Within MS2, w-BN (P63mc) is found to have an average volume per atom of 6 Å^3/atom. As measured, BN (F-43m) has a volume of 5.91 Å³/atom (diffraction).

Within r2SCAN, Li2PNO2 (Cmc21) is found to have an average volume per atom of 10 Å^3/atom.

La3Si2 (P4/mbm, #127) was studied in r²SCAN+D4, where its average volume per atom equals 28 Å^3/atom.

Within PET-OMat-S (machine-learned potential), Hf3Ti2Ga3 (P63/mcm) (+1.6% biaxial strain in the (0001) plane) is found to have an average volume per atom of 19 Å^3/atom.